Simulation summary

In experiments on NaH (Fm-3m), the volume is 14.53 Å³/atom (diffraction). r2SCAN meta-GGA gives NaH (space group Pm-3m) a V/N of 12.6 Å³ per atom.
r2SCAN meta-GGA gives tetragonal Lu2Au2In (space group P42/mnm) a V/N of 22.1 Å³ per atom.
r2SCAN meta-GGA gives tetragonal Fe2PtGe (space group I-4m2) a V/N of 13.5 Å³ per atom.
r2SCANh predicts that hexagonal LiSrP (space group P-6m2) has a V/N of 22.4 Å³ per atom.
r2SCAN meta-GGA predicts that orthorhombic KBa2Mn2Bi5 (space group Cmcm) has a V/N of 34.2 Å³ per atom.
When BaSbO2Cl (Cmcm) is measured, the volume is 20.63 Å³/atom (diffraction). r2SCAN meta-GGA gives orthorhombic BaSbO2Cl (space group Cmcm) a V/N of 21.1 Å³ per atom.
r2SCAN+U gives orthorhombic Fr5Co2O7 (space group Fmm2) a V/N of 25.9 Å³ per atom.
In the lab, PtSb2 (Pa-3) shows a volume of 22.28 Å³/atom (diffraction). r2SCAN meta-GGA predicts that pyrite-type platinum diantimonide (space group Pa-3) has a V/N of 22.9 Å³ per atom.
r2SCAN meta-GGA gives hexagonal Hf4AsTe3 (space group P-6m2) a V/N of 22.6 Å³ per atom.
r2SCAN meta-GGA gives trigonal PdSb2O6 (space group P-31m) a V/N of 12.3 Å³ per atom.
r2SCAN+U predicts that triclinic MgMnV2O6 (space group P1) has a V/N of 10.3 Å³ per atom.
r2SCAN+rVV10 gives orthorhombic CrV3O4 (space group Fmm2) a V/N of 9.8 Å³ per atom.
In experiments on RbFe2F6 (Pnma), the volume is 14.78 Å³/atom (296 K, diffraction). r2SCAN meta-GGA predicts that orthorhombic RbFe2F6 (space group Imma) has a V/N of 15.6 Å³ per atom.
Measurements on Pb3(AsO4)2 (P21/c) find a volume of 15.04 Å³/atom (diffraction). DFT (PBE) predicts that monoclinic Pb3(AsO4)2 (trilead diarsenate) (space group Cm) has a V/N of 16.1 Å³ per atom.
r2SCAN+rVV10 gives rhombohedral MnCl3 (manganese trichloride) (space group R-3m) a V/N of 28.3 Å³ per atom.
HSE06 hybrid DFT predicts that triclinic ordered Na0.5Li0.5CO2 (space group P1) has a V/N of 11.8 Å³ per atom.